Simulation summary

GeSi<sub>3</sub>C<sub>3</sub>Sn (space group Pm) (pressure: 10 GPa) was studied in DFT-LDA, where its lattice constant a equals 5.539 Å, its lattice constant b equals 3.232 Å, its lattice constant c equals 5.745 Å, its density equals 5.032 g/cm³, its mean distance to the nearest neighbour equals 1.934 Å and its shortest distance from C to its first shell of neighbours equals 1.835 Å.

Experiment gives InN (P63mc) a density of 6.81 g/cm³ (298 K). Within DFT (PBEsol), rock-salt InN (space group Fm-3m) is found to have a lattice constant a of 4.641 Å, a density of 8.560 g/cm³ and a mean distance to the nearest neighbour of 2.320 Å.

ordered W<sub>0.5</sub>Mo<sub>0.5</sub>Se<sub>2</sub> (space group P-3m1) was studied in PBE+D3(BJ), where its lattice constant a equals 3.276 Å, its lattice constant c equals 25.48 Å, its density equals 8.351 g/cm³, its mean distance to the nearest neighbour equals 2.530 Å, its shortest distance from W to its first shell of neighbours equals 2.534 Å and its longest distance from W to its first shell of neighbours equals 2.534 Å.

CuPt-ordered In<sub>0.5</sub>Ga<sub>0.5</sub>Sb (space group R3m) was studied in DFT (PBE), where its lattice constant a equals 4.539 Å, its lattice constant c equals 22.29 Å, its density equals 5.362 g/cm³ and its mean distance to the nearest neighbour equals 2.737 Å.

Cs2CuCr3F12 (space group R-3m) was studied in PBE+U, where its lattice constant a equals 7.465 Å and its lattice constant c equals 18.59 Å.

Co<sub>2</sub>PtPd (space group Pmmm) (under biaxial strain of -0.75% in the (001) plane) was studied in DFT (PBEsol), where its lattice constant a equals 2.619 Å, its lattice constant b equals 3.643 Å, its lattice constant c equals 5.309 Å, its density equals 13.75 g/cm³, its mean distance to the nearest neighbour equals 2.604 Å and its shortest distance from Pd to its first shell of neighbours equals 2.612 Å.

PrNi<sub>2</sub>BGe (space group Cmcm) was studied in DFT (PBE), where its lattice constant a equals 4.061 Å, its lattice constant b equals 10.99 Å and its lattice constant c equals 6.890 Å.

As measured, CrB2 (P6/mmm) at ambient pressure has a density of 5.15 g/cm³. As measured, CrB2 (θ, AlB2 type, P6/mmm) at ambient pressure has a = 2.969, c = 3.066 Å. Within DFT (PBE), AlB2-type CrB<sub>2</sub> (space group P6/mmm) (pressure: 16 GPa) is found to have a lattice constant a of 2.915 Å, a lattice constant c of 2.940 Å, a density of 5.648 g/cm³, a mean distance to the nearest neighbour of 1.867 Å, a shortest distance from Cr to its first shell of neighbours of 2.235 Å and a longest distance from Cr to its first shell of neighbours of 2.235 Å.

ordered GaAl<sub>0.5</sub>In<sub>0.5</sub>O<sub>3</sub> (space group Cm) was studied in DFT (PBE), where its lattice constant a equals 12.73 Å, its lattice constant b equals 3.136 Å, its lattice constant c equals 5.956 Å, its density equals 5.401 g/cm³, its mean distance to the nearest neighbour equals 1.872 Å and its β of the conventional cell equals 102.8 °.

In the lab, Pt2Si3 (P63/mmc) shows a = 3.841, c = 11.924 Å (film, X-ray diffraction). Within DFT (PBE), Pt2Si3 (space group P63/mmc) (-2.25% biaxial strain in the (0001) plane) is found to have a lattice constant a of 3.852 Å, a lattice constant c of 12.28 Å, a density of 9.982 g/cm³, a mean distance to the nearest neighbour of 2.452 Å, a shortest distance from Pt to its first shell of neighbours of 2.411 Å and a longest distance from Pt to its first shell of neighbours of 2.746 Å.

Within DFT (PBEsol), Hf<sub>2</sub>TiNiSi<sub>8</sub> (space group Pm) (under biaxial strain of +4.5% in the (001) plane) is found to have a lattice constant a of 7.272 Å, a lattice constant b of 3.725 Å, a lattice constant c of 7.261 Å, a density of 6.150 g/cm³, a mean distance to the nearest neighbour of 2.452 Å and a shortest distance from Ni to its first shell of neighbours of 2.254 Å.

Within r2SCAN meta-GGA, ordered CdTe<sub>0.5</sub>Se<sub>0.5</sub> (space group Cm) (-3% strain applied along the [010] axis) is found to have a lattice constant a of 16.73 Å, a lattice constant b of 4.366 Å, a lattice constant c of 7.860 Å, a density of 5.652 g/cm³, a mean distance to the nearest neighbour of 2.703 Å and a shortest distance from Cd to its first shell of neighbours of 2.662 Å.

Experimentally, MnO2 (pyrolusite, P42/mnm) has a density of 5.03 g/cm³ (298 K). Within DFT (PBEsol), MnO<sub>2</sub> (space group Pnnm) is found to have a lattice constant a of 4.317 Å, a lattice constant b of 4.424 Å, a lattice constant c of 2.830 Å, a density of 5.343 g/cm³ and a mean distance to the nearest neighbour of 1.866 Å.

Within DFT (PBEsol), SrSnS<sub>3</sub> (space group Pnma) (+4.5% strain applied along the [100] axis) is found to have a lattice constant a of 8.487 Å, a lattice constant b of 3.833 Å, a lattice constant c of 13.86 Å, a density of 4.455 g/cm³, a mean distance to the nearest neighbour of 2.634 Å and a shortest distance from Sn to its first shell of neighbours of 2.458 Å.

Within DFT (PBEsol), Nb5P6 (space group P63/mcm) (-1.5% biaxial strain in the (0001) plane) is found to have a lattice constant a of 5.918 Å, a lattice constant c of 11.68 Å, a density of 6.095 g/cm³, a mean distance to the nearest neighbour of 2.474 Å, a shortest distance from Nb to its first shell of neighbours of 2.473 Å and a longest distance from Nb to its first shell of neighbours of 2.577 Å.

As measured, SbO2 (cervantite, Pna21) at ambient pressure has a density of 6.64 g/cm³. SbO<sub>2</sub> (space group Fm-3m) (pressure: 16 GPa) was studied in DFT (PBEsol), where its lattice constant a equals 5.105 Å, its density equals 7.677 g/cm³, its mean distance to the nearest neighbour equals 2.210 Å and its mean distance from the Sb site to its 8 nearest neighbours equals 2.210 Å.

Within DFT (PBE), Hf<sub>2</sub>Fe<sub>21</sub>C<sub>6</sub> (space group Fm-3m) is found to have a lattice constant a of 10.59 Å.

Within DFT (PBEsol), RuVO<sub>4</sub> (space group Cmmm) is found to have a lattice constant a of 6.520 Å, a lattice constant b of 6.621 Å, a lattice constant c of 2.748 Å, a density of 6.047 g/cm³, a mean distance to the nearest neighbour of 1.901 Å and a shortest distance from V to its first shell of neighbours of 1.887 Å.

Within DFT (PBEsol), ZrWTe<sub>8</sub> (space group P422) (under biaxial strain of +2.4% in the (001) plane) is found to have a lattice constant a of 6.617 Å, a lattice constant c of 6.802 Å, a density of 7.225 g/cm³, a mean distance to the nearest neighbour of 2.844 Å, a shortest distance from W to its first shell of neighbours of 2.833 Å and a longest distance from W to its first shell of neighbours of 2.833 Å.

SnNCl (space group P3m1) (-3% strain applied along the [1-100] axis) was studied in PBE+D3(BJ), where its lattice constant a equals 3.354 Å, its lattice constant c equals 5.566 Å, its density equals 5.039 g/cm³, its mean distance to the nearest neighbour equals 2.233 Å, its shortest distance from Cl to its first shell of neighbours equals 2.568 Å and its longest distance from Cl to its first shell of neighbours equals 2.900 Å.

MnCoPd<sub>3</sub>Ni<sub>3</sub> (space group P-4m2) (under biaxial strain of -0.5% in the (001) plane) was studied in DFT (PBEsol), where its lattice constant a equals 3.636 Å, its lattice constant c equals 7.468 Å, its density equals 10.25 g/cm³, its mean distance to the nearest neighbour equals 2.571 Å, its shortest distance from Ni to its first shell of neighbours equals 2.571 Å and its longest distance from Ni to its first shell of neighbours equals 2.622 Å.

CSi<sub>3</sub> (space group P3m1) (-2.4% strain applied along the [0001] axis) was studied in DFT (PBEsol), where its lattice constant a equals 3.390 Å, its lattice constant c equals 5.782 Å, its density equals 2.778 g/cm³, its mean distance to the nearest neighbour equals 2.010 Å, its shortest distance from Si to its first shell of neighbours equals 1.896 Å and its longest distance from Si to its first shell of neighbours equals 2.316 Å.

Within DFT (PBE), Pt<sub>2</sub>Ni<sub>3</sub>Cu<sub>5</sub> (space group C2/m) (+3% strain applied along the [100] axis) is found to have a lattice constant a of 4.604 Å, a lattice constant b of 12.92 Å, a lattice constant c of 4.511 Å, a density of 11.68 g/cm³, a mean distance to the nearest neighbour of 2.548 Å and a shortest distance from Ni to its first shell of neighbours of 2.547 Å.

In experiments on Au2PbP2 (Cmcm), a = 3.236, b = 11.371, c = 11.218 Å (diffraction, on the paper's own axes). Within DFT (PBEsol), Au2PbP2 (space group Cmcm) (-0.75% biaxial strain in the (001) plane) is found to have a lattice constant a of 3.207 Å, a lattice constant b of 11.31 Å, a lattice constant c of 11.26 Å, a density of 10.79 g/cm³, a mean distance to the nearest neighbour of 2.381 Å and a shortest distance from Pb to its first shell of neighbours of 2.871 Å.

Ga2SeS (space group P63mc) was studied in r²SCAN+D3(BJ), where its lattice constant a equals 3.666 Å, its lattice constant c equals 15.79 Å, its density equals 4.527 g/cm³, its mean distance to the nearest neighbour equals 2.392 Å, its shortest distance from Ga to its first shell of neighbours equals 2.355 Å and its longest distance from Ga to its first shell of neighbours equals 2.431 Å.

In<sub>2</sub>BAs<sub>3</sub> (space group P3m1) (-0.5% strain applied along the [0001] axis) was studied in DFT (PBEsol), where its lattice constant a equals 4.001 Å, its lattice constant c equals 9.987 Å, its density equals 5.580 g/cm³, its mean distance to the nearest neighbour equals 2.354 Å, its shortest distance from In to its first shell of neighbours equals 2.550 Å and its longest distance from In to its first shell of neighbours equals 2.612 Å.

Experiment gives Te (P3221) a = 4.457, c = 5.927 Å (A8, hexagonal, 298 K) and a density of 6.25 g/cm³ (hexagonal chains, 298 K). Within DFT (PBEsol), trigonal Te (space group P3221) is found to have a lattice constant a of 4.312 Å, a lattice constant c of 5.964 Å, a density of 6.618 g/cm³, a mean distance to the nearest neighbour of 2.912 Å, a shortest distance from Te to its first shell of neighbours of 2.912 Å and a longest distance from Te to its first shell of neighbours of 2.912 Å.

Within DFT (PBE), Co5Pd3Si2Ge2 (space group Pmm2) (at 4.5 GPa) is found to have a lattice constant a of 3.955 Å, a lattice constant b of 5.210 Å, a lattice constant c of 7.186 Å, a density of 9.143 g/cm³ and a mean distance to the nearest neighbour of 2.359 Å.

Within DFT (PBEsol), ordered Hf<sub>0.5</sub>Zr<sub>0.5</sub>C (space group R-3m) (under biaxial strain of +2% in the (0001) plane) is found to have a lattice constant a of 3.345 Å, a lattice constant c of 15.88 Å, a density of 9.508 g/cm³, a mean distance to the nearest neighbour of 2.336 Å, a shortest distance from C to its first shell of neighbours of 2.331 Å and a longest distance from C to its first shell of neighbours of 2.352 Å.

Y<sub>3</sub>Mn<sub>2</sub>Bi<sub>3</sub>O<sub>14</sub> (space group R-3m) was studied in PBE+U, where its lattice constant a equals 7.673 Å and its lattice constant c equals 17.89 Å.

A nanosheet of ordered Sn<sub>0.25</sub>Ge<sub>0.75</sub>S<sub>0.5</sub>Se<sub>0.5</sub> was studied in DFT (PBE), where its lattice constant a equals 4.339 Å, its lattice constant b equals 7.863 Å, its mean distance to the nearest neighbour equals 2.505 Å and its height between the outermost atoms equals 2.696 Å.

Within DFT (PBEsol), MoCrSi<sub>2</sub> (space group P2<sub>1</sub>) (under biaxial strain of -2.4% in the (001) plane) is found to have a lattice constant a of 4.589 Å, a lattice constant b of 4.608 Å, a lattice constant c of 4.795 Å, a density of 6.686 g/cm³, a mean distance to the nearest neighbour of 2.345 Å and a shortest distance from Si to its first shell of neighbours of 2.296 Å.